orthorhombic Sm2Bi4O9 [Ibam, no. 72] | r2SCAN | volume 17.4 Å³/atom
TiSiAs [P4/nmm] | r2SCAN | volume 15.7 Å³/atom
rhombohedral AcZrN2 [R-3m, no. 166] | r2SCAN | volume 15.5 Å³/atom
orthorhombic YPd [Cmcm, no. 63] | LDA | volume 20.9 Å³/atom
tetragonal LaN2 [I4/mcm, no. 140] | PBE | volume 14.3 Å³/atom
tetragonal Ba2YCu3O6 [P4/mmm] | r2SCAN | volume 14.7 Å³/atom; vs expt.: volume 14.75 Å³/atom (diffraction)
tetragonal CeOs4P3 [P4/mmm, no. 123] | r2SCAN | volume 15.6 Å³/atom
hexagonal Rh6B6H [P-62m, no. 189], no spin | r2SCAN | volume 9.5 Å³/atom
hexagonal ThUAl6 [P-6m2, no. 187] | PBE | volume 20.4 Å³/atom
trigonal SrMg2Sb2 [P-3m1, no. 164] | r2SCAN | volume 30.4 Å³/atom; vs expt.: volume 29.96 Å³/atom (diffraction)
LaPdAs [P63/mmc] | r2SCAN+rVV10 | volume 22.1 Å³/atom
orthorhombic rubidium zirconate [Cmcm, no. 63] | r2SCAN | volume 21.2 Å³/atom